Computed values

At the r2SCAN+rVV10 level, 211 MAX phase Nb2AlC shows an atomic volume of 14.5 Å³ per atom.

According to revPBE+D3, pentatitanium trisilicide (Ti5Si3) in P63/mcm has an atomic volume of 14.5 Å³ per atom. When it is measured, the volume is 15.57 Å³/atom (diffraction).

According to B3LYP, lanthanum copper oxysulfide (LaCuOS) in P4/nmm has an atomic volume of 17.9 Å³ per atom. As measured, LaCuOS (P4/nmm) has a volume of 17.00 Å³/atom (diffraction).

According to OFR2, CdI2-type nickel ditelluride has an atomic volume of 22.3 Å³ per atom. As measured, it has a volume of 22.94 Å³/atom (diffraction).

At the vdW-DF2 level, zirconium(III) iodide (ZrI3) in Pmmn shows an atomic volume of 42.9 Å³ per atom. Experiment gives ZrI3 (P63/mcm) a volume of 37.78 Å³/atom (diffraction).

At the r2SCAN+D3 level, strontium acetylide-I shows an atomic volume of 18.8 Å³ per atom. As measured, SrC2 (I4/mmm) has a volume of 19.09 Å³/atom (diffraction).

According to revPBE+D3, barium nickel tetrafluoride (BaNiF4) in Cmc21 has an atomic volume of 15.2 Å³ per atom. In the lab, it shows a volume of 14.59 Å³/atom (296 K, diffraction).

At the revTPSS level, orthorhombic silicon monophosphide in Cmc21 shows an atomic volume of 22.0 Å³ per atom. In experiments on it, the volume is 20.64 Å³/atom (293 K, diffraction).